According to HSE06 hybrid DFT, Ra2SrHf2O7 (I4/mmm) (on the lattice of Ba2SrHf2O7) has a softest optical mode frequency at q = 0 (negative if unstable) of 31.84 1/cm.
According to DFT-LDA, BiSbTe3 (P2/m) has a heat of formation of -0.2 eV per atom.
At the MN12-SX level, La1 Nb1 O6 Pb2 (I4/m) (using the Ba$_{2}$LaNbO$_{6}$ cell parameters) shows a calculated bandgap energy of 2.8 eV.
According to DFT (PBEsol), Ba2Zn4Al2SiGe (Amm2) has an average volume per atom of 21 Å^3/atom.
At the MACE-MPA-0 (machine-learned potential) level, Ba1 Pd1 Sn1 (P6$_{3}$/mmc) shows a Voigt–Reuss–Hill shear modulus of 6.24 GPa, an aggregate Young's modulus Y (VRH) of 17.73 GPa, a C11 of 60.27 GPa, a C12 of 58.82 GPa, a C13 of 16.98 GPa and a C33 of 46.31 GPa.
At the DFT (PBEsol) level, Ag1 Te2 Y1 (R3m) shows a softest optical mode frequency at q = 0 (negative if unstable) of 20.92 1/cm.
At the HSE06 hybrid DFT level, Cs2 H6 K1 Rh1 (Fm$\bar{3}$m) shows a bulk modulus B of 22 GPa.
When S2 Sb2 Se1 (alloy, Pnma) is measured, the band gap is 1.42 eV (film, optical transmission). At the HSE06+D3 level, S2 Sb2 Se1 (R$\bar{3}$m) ((0001) plane strained biaxially by -2.25%) shows a calculated min. direct gap of 1.029 eV and an average in-plane stress (σ$_{xx}$ + σ$_{yy}$)/2 (tensile > 0) of -2.696 GPa.
At the DFT (PBEsol) level, Hf1 Mg2 O1 S3 (Cm) shows a static k value of 12.
According to DFT (PBEsol), Ga2 Ni4 Sc1 Y1 (P$\bar{6}$m2) has a heat of formation of -0.6 eV per atom.
At the DFT (PBEsol) level, In1 O1 P1 S3 (P1) shows a softest optical mode frequency at q = 0 (negative if unstable) of 75.90 1/cm, a mean clamped-ion dielectric constant of 4.960 and a static refractive index n(0) averaged over directions of 2.227.
At the HSE06 hybrid DFT level, Ge3 Si11 (R3m) (+1.6% uniaxial strain parallel to [1$\bar{1}$00]) shows an average volume per atom of 21 Å^3/atom.